First-principles data

indium aluminum phosphide (InAlP2) (Pmc21); hybrid DFT (HSE06); calculated E_gap: 2.19 eV; vs experimental value: Al0.5In0.5P (alloy, F-43m): smallest direct gap 2.69 eV (film, 5 K)